Calculated properties

According to DFT-PBEsol, La2NiMnS6 in Fm-3m, cubic (at p = 2.5 GPa) has a mean atomic volume of 18.0 Å^3/atom. According to DFT-PBEsol, kappa-phase Hf9W4S ((0001) in-plane biaxial strain of -2%) has a mean atomic volume of 19.0 Å^3/atom. According to DFT (r2SCAN), hexagonal delafossite ScCuO2 ((10-10) in-plane biaxial strain of -2.4%) has a mean atomic volume of 12.4 Å^3/atom. Experimentally, unstrained ScCuO2 (P63/mmc) has a volume of 12.79 Å³/atom (300 K, diffraction). According to DFT-PBE, Sm6Hf3W4Ni in P6_3/mmc, hexagonal has a mean atomic volume of 23.1 Å^3/atom. According to PET-MAD-S 1.6 (machine-learned potential), 18H-SiC has a mean atomic volume of 10.4 Å^3/atom. When SiC (24-layer polytype, R3m) is measured, the volume is 10.37 Å³/atom (diffraction). At the AM05 level, Ni4SeTe3 in P-3m1, trigonal (P-3m1 ordering, 25% unlike pairs) shows a mean atomic volume of 17.3 Å^3/atom. At the PET-MAD-S 1.6 (machine-learned potential) level, cinnabar-type HgSe shows a mean atomic volume of 28.0 Å^3/atom. When HgSe (F-43m) is measured, the volume is 28.15 Å³/atom (diffraction). At the DFT-PBEsol level, BaZrPI in R3m (-2.4% biaxial strain in the (10-10) plane) shows a mean atomic volume of 27.5 Å^3/atom. At the DFT (r2SCAN) level, cotunnite-type CaF2 (-3% [010] uniaxial strain) shows a mean atomic volume of 12.2 Å^3/atom. When unstrained CaF2 (Fm-3m) is measured, the volume is 13.59 Å³/atom (298 K, diffraction). According to DFT-PBE, RuNiAl2 in P4/mmm, tetragonal has a mean atomic volume of 12.9 Å^3/atom. At the PET-OMat-S (machine-learned potential) level, In4Ga3PAs6 in R3m (-1% uniaxial strain along [0001]) shows a mean atomic volume of 26.6 Å^3/atom. According to MACE-MPA-0 (machine-learned potential), InAlN2 in P-6m2, hexagonal has a mean atomic volume of 13.0 Å^3/atom. At the PET-MAD-S 1.6 (machine-learned potential) level, Cu2TlTe2 in I4/mmm (+0.5% biaxial strain in the (001) plane) shows a mean atomic volume of 24.9 Å^3/atom. At the RPBE level, Fe2Co3Pt3 in P-4m2 shows a mean atomic volume of 13.4 Å^3/atom. According to MACE-MPA-0 (machine-learned potential), Cd2SeTe in P3m1, trigonal has a mean atomic volume of 33.5 Å^3/atom. According to DFT-PBEsol, RbFe2Bi2 in I4/mmm, tetragonal (without spin polarization) has a mean atomic volume of 24.5 Å^3/atom. According to MACE-MPA-0 (machine-learned potential), In2GaPAs2 in Cm, monoclinic (+0.5% [001] uniaxial strain) has a mean atomic volume of 26.7 Å^3/atom. According to EAM (force field), CoNi2Al3 in P2_1/m, monoclinic has a mean atomic volume of 11.4 Å^3/atom. At the EAM (force field) level, Fe3CoPd4Ni4 in Pmm2 shows a mean atomic volume of 12.6 Å^3/atom. According to GFN1-xTB (tight binding), zinc blende AgBr ((001) in-plane biaxial strain of +1.5%) has a mean atomic volume of 31.8 Å^3/atom. Experimentally, unstrained AgBr (Fm-3m) has a volume of 24.07 Å³/atom (diffraction). According to DFT (r2SCAN), PdAu in R-3m, rhombohedral has a mean atomic volume of 16.3 Å^3/atom. At the MACE-MPA-0 (machine-learned potential) level, MoPdGe in P-62m, hexagonal (remark: doubtful: it relaxed to a cell whose proportions differ from the given one's by over 8%) shows a mean atomic volume of 14.9 Å^3/atom. At the DFT-PBEsol level, InGaAsSb in R3m, rhombohedral shows a mean atomic volume of 28.6 Å^3/atom. According to DFT (r2SCAN), PdNiGeSi in Pm, monoclinic (+1.6% [100] uniaxial strain) has a mean atomic volume of 14.0 Å^3/atom.